Crystal; Space group; Case; expt.; Method; Remark; Result
CuCdAuSiTe4; Pc; -; -; AMSET without the carriers' screening of phonons (r2SCAN's bands fitted to HSE06's, with spin-orbit coupling); -; "AMSET-calculated electron mobility μe at 300 K 1215 cm²/(V s); AMSET power factor at 300 K and optimal electron doping 6.2 μW/(cm K²); AMSET-predicted Seebeck coefficient α at 300 K for 10¹⁹ cm⁻³ electron doping -86 uV/K; peak n-type ZT at 300 K with an assumed lattice thermal conductivity 0.16; AMSET-calculated n-type mobility at 300 K along the axis with the second-highest mobility 1104 cm²/(V s); inverse electron lifetime due to polar phonons in the impurity-free crystal at 300 K 11.8 per ps"
Ga2CdGeAs4; I-4; -; -; r2SCAN+rVV10; -; net magnetization 0.00 μ_B/atom
Sc5As2Te4; P2/m; -; -; r2SCAN; -; heat of formation -1.51 eV atom⁻¹
V2CaO6; C2/m; -; -; r2SCAN+U, of the electrons alone, at long wavelengths; -; "refractive index anisotropy (Δn) 0.234; refractive index 1.931"
C40 TaSi2; P6422; -; shear modulus = 151 GPa (295 K, resonant ultrasound spectroscopy), Young's modulus = 357 GPa; r2SCAN; -; "shear modulus G 157 GPa; Young's modulus E 371 GPa"
CaCo4Sn2Sb10; P1; -; -; r2SCAN+rVV10; -; "shear modulus G 62 GPa; Young's modulus E 153 GPa"
VTl3Se4; I-43m; temperature: 300; -; Boltzmann equation in r2SCAN; -; average relative linewidth ⟨Γ/ω⟩ at 300 K from the r2SCAN phonon Boltzmann equation 11.80 %
Li2Mn2OF6; P-1; -; -; Boltzmann equation in r2SCAN+U; without scattering by spins; "κL,max/κL,min at 300 K from the r²SCAN+U phonon BTE 1.46; r2SCAN+U BTE phonon thermal conductivity κph in the direction of poorest heat conduction at 300 K 1.78 W/mK; average κ_lat (r2SCAN+U, 300 K) 2.30 W/mK"
NbGeAs; P4/nmm; -; -; r2SCAN, with independent particles; -; "Im(ñ) of the film at 365 nm 2.86; Re(ñ) of the film at 365 nm 4.23"
ZnAgSbTe4; I-4; -; -; r2SCAN; -; heat of formation -0.14 eV atom⁻¹
AlIr3Y2; R-3m; -; -; r2SCAN; -; "shear modulus G 69 GPa; Young's modulus E 182 GPa"
CaAlO(BO3); P63; -; -; r2SCAN; without LO-TO splitting; highest optical phonon frequency at Γ 1425 cm^-1
LN-type TiZnO3; -; -; TiZnO3 (R-3): density = 5.16 g/cm³; r2SCAN+rVV10; -; "ρ 5.26 g/cm^3; energy above the convex hull of competing phases 25 meV/atom; atomisation energy per atom 5.71 eV atom⁻¹"
Zn3HgSe4; P-43m; temperature: 300, grain: 50; -; Boltzmann equation in r2SCAN+rVV10; -; "average lattice thermal conductivity at 300 K from the Boltzmann transport equation with r2SCAN 2.88 W/mK; minimum over directions of the lattice thermal conductivity κl at 300 K from r2SCAN Boltzmann transport 2.88 W/mK; ratio of largest to smallest principal lattice thermal conductivity at 300 K from the phonon Boltzmann equation at the r²SCAN level 1.00; average relative linewidth ⟨Γ/ω⟩ at 300 K from the r2SCAN phonon Boltzmann equation 2.35 %; relative coherence contribution to the lattice thermal conductivity at 300 K (BTE, r2SCAN) 5.09 %; r²SCAN+rVV10 κl,avg at T = 300 K and grain size d = 50 nm 1.9 W/mK"
Se5S; C2/c; -; -; HSE06; -; theoretical band gap 1.58 eV
Pb4SrSe5; R-3m; -; -; strained cells' stresses (r2SCAN+rVV10); -; longitudinal modulus CL as entered in AMSET 92 GPa